First-principles data

B3LYP run on Hg3Se2Br2 in C2/m (remark: it relaxed far from the starting structure) finished: theoretical smallest valence-to-conduction band separation at the same k-point = 2.82 eV [expt.: band gap = 2.22 eV (direct)]
AM05 run on C40 VSi2 in P6422 finished: volume per atom = 12.4 A^3/atom [expt.: volume = 12.82 Å³/atom (diffraction)]